| Formula | Symmetry | System | Method | Remark | Result | observed |
|---|---|---|---|---|---|---|
| Nb2In | I4/mmm | - | SevenNet-0 (machine-learned potential) | - | volume 19.8 Å3/atom | - |
| tetragonal InAu2Y3 | P4/mmm | - | PET-OMat-S (machine-learned potential) | - | shear modulus (VRH average) 30.76 GPa; polycrystalline Young's modulus (Hill) 80.63 GPa; elastic stiffness c11 104.1 GPa; elastic stiffness c12 58.17 GPa; elastic stiffness c13 52.56 GPa; elastic stiffness c33 103.7 GPa | - |
| orthorhombic PtIrSi2 | Pmn21 | - | AM05 | - | calculated energy band gap 0.00 eV | - |
| trigonal AlGa2N2P | P3m1 | -1% isotropic strain within the (11-20) plane | r2SCAN | - | strain along the (11-20) plane normal 0.634 % | - |
| MgBeGe2P4 | I-4 | on the lattice of MgBeSn2P4 | r2SCAN | without LO-TO splitting | top zone-centre optical mode 423 cm^-1 | - |
| GeS2 | I-42d | - | SevenNet-0 (machine-learned potential) | - | heat of formation -0.32 eV/atom | GeS2 (P21/c): formation enthalpy -125 kJ/mol, or -0.431 eV per atom (at 298 K, by fluorine bomb calorimetry) |
| half-Heusler HfPtGe | F-43m | +0.8% biaxial strain in the (111) plane | HSE06 | - | calculated energy band gap 1.41 eV | - |
| hexagonal Pd2Ba | P6/mmm | - | PET-OMat-S (machine-learned potential) | without LO-TO splitting | top zone-centre optical mode 194 cm^-1 | - |
| monoclinic PtV | P21/m | cell parameters taken from VNi | HSE06 | - | density of electronic states g(E) within roughly 0.2 eV on either side of the Fermi level 0.602 states/eV per atom; Fermi-surface average of vF 5.087 10⁵ m/s | - |
| cubic CuAuYMg | F-43m | - | PBEsol | without LO-TO splitting | top zone-centre optical mode 226 cm^-1 | - |
| CsNa2Bi | Pmmn | - | PBEsol | - | bulk modulus B0 11 GPa | - |
| tetragonal B7N4Sb3 | I-4m2 | - | AM05 | - | density of electronic states g(E) within roughly 0.4 eV on either side of the Fermi level 0.209 states/eV per atom | - |
| TiSe2 | Fd-3m | - | LC-ωPBE | - | calculated direct band gap 3.691 eV | TiSe2 (P-3c1): band gap 0.15 eV (film, 1 layer, 10 K, ARPES) |
| orthorhombic AuSrSi | Pmma | - | PET-OMAD-S (machine-learned potential) | - | min. optical phonon freq. at Γ (imag. as negative) 50.50 cm^-1 | - |
| orthorhombic Si3CSn2 | Imm2 | -1.5% isotropic strain within the (100) plane | PET-OMAD-S (machine-learned potential) | - | min. optical phonon freq. at Γ (imag. as negative) 51.01 cm^-1 | - |
| monoclinic In2AuAgZr8 | C2/m | +1% isotropic strain within the (001) plane | HSE06 | - | density of electronic states g(E) within roughly 0.4 eV on either side of the Fermi level 0.700 states/eV per atom; mean in-plane normal stress in the tension-positive convention 1.195 GPa | - |